First-principles data

HSE06+BSE gives SnSiO4 [Cmmm] a RI at 589 nm (incl. excitons) of 1.931.
PET-OMat-S (machine-learned potential) predicts that FeCN2 [P-6m2] has a V/N of 10.6 A^3/atom. Measurements on FeCN2 (P63/mmc) find a volume of 10.87 Å³/atom (293 K, diffraction).
MACE-MPA-0 (machine-learned potential) predicts that In2AlSe2P2 [C2/m] has a V/N of 22.4 A^3/atom.
DFT (PBEsol) predicts that Mo3Ru3N4 [P4mm] has a density of states within about 0.2 eV of the Fermi energy of 0.747 states/eV per atom, a spin polarization around the Fermi energy of 2.83 % and a maximum atom-resolved spin moment of 0.392 Bohr magnetons.
DFT-LDA gives TiGeO4 [I-4m2] (+2% biaxial strain in the (001) plane) an E_strain of 7.908 meV atom⁻¹ and an average of the two in-plane principal stresses (tension taken as positive) of 5.589 GPa.
r²SCAN+D3(BJ) predicts that AgRbF5 [C2/m] has a V/N of 15.5 A^3/atom.
DFT-LDA gives CrWTa4 [P4/mmm] a density of states within about 0.4 eV of the Fermi energy of 1.016 states/eV per atom.
HSE06 hybrid DFT gives pseudowollastonite-type SrSiO3 a calculated band-gap energy of 6.40 eV.
MS0 predicts that LiCsI2 [P4/nmm] has an average electron effective mass of 0.78 m_e.
DFT (PBEsol) gives CdSrSbH [P3m1] a B0 of 42 GPa.
PET-MAD-S 1.6+D3(BJ) (machine-learned potential) predicts that I4Br3F [Imm2] has a V/N of 35.9 A^3/atom.
SevenNet-0 (machine-learned potential) predicts that Mg3NP [Pm-3m] has a V/N of 14.5 A^3/atom.
DFT (PBEsol) gives AlZn2AgSe4 [I-42m] (remark: doubtful) an ε∞ (isotropic average) of 7.538 and an isotropically averaged refractive index n(λ → ∞) of 2.745.
PET-OMAD-S (machine-learned potential) gives Sr5BaS2Se4 [C2/m] a G_Hill of 27.21 GPa, a VRH Young's modulus of 67.97 GPa, an ω_max(Γ) of the simulation cell of 196.1 cm⁻¹, a ΔH_mix relative to Ba3SSe2 (Immm) and Sr3SSe2 (Immm) of 8.694 meV atom⁻¹, a Poisson's ratio (Voigt–Reuss–Hill average) of 0.249 and a speed of sound (longitudinal, polycrystalline) of 4.268 km s⁻¹.
HSE06 hybrid DFT predicts that Si2CGe [P3m1] has a density of states within about 0.4 eV of the Fermi energy of 0.119 states/eV per atom.
DFT (PBEsol) predicts that Hg2Zn2SeS2Te [Pm] has a V/N of 25.0 A^3/atom.
DFT (PBEsol) gives HgMg3Se2Te2 [R3m] a heat of formation of -0.82 eV atom⁻¹.
r2SCAN meta-GGA predicts that Sn2CdPbSe4 [P2/m] (under biaxial strain of -0.8% in the (001) plane) has a V/N of 26.6 A^3/atom.
r2SCAN meta-GGA gives GaCu4Sc [Cmmm] a heat of formation of -0.27 eV atom⁻¹.
N12 gives PdNi3C [Pm-3m] a lowest zone-centre optic mode frequency (negative when imaginary) of -60.65 cm⁻¹.
r2SCAN meta-GGA predicts that Al4PAs2Sb [Pmm2] has a length of lattice vector a of 4.064 Å, a cell length b of 8.147 Å, a c lattice constant of 5.734 Å, a density ρ of 3.591 g/cc and a mean distance to the closest neighbouring atom of 2.445 Å.
r2SCAN meta-GGA gives Ni2SiO4 spinel (under biaxial strain of -1.5% in the (111) plane) a maximum atom-resolved spin moment of 1.681 Bohr magnetons, an E_strain of 5.149 meV atom⁻¹ and an average of the two in-plane principal stresses (tension taken as positive) of -6.003 GPa. Experimentally, unstrained Ni2SiO4 (Pnma) has an ordered moment of 2.03 μB (for Ni, 2 K, neutron powder diffraction).
HSE06 hybrid DFT predicts that BaCuPF [P4/nmm] (on the lattice of BaMnPF) has a density of states within about 0.2 eV of the Fermi energy of 0.321 states/eV per atom.
SevenNet-l3i5 (machine-learned potential) gives Ge5C [Imm2] (remark: doubtful: it relaxed to a cell whose proportions differ from the given one's by over 8%) an ω_max(Γ) of the simulation cell of 506.0 cm⁻¹.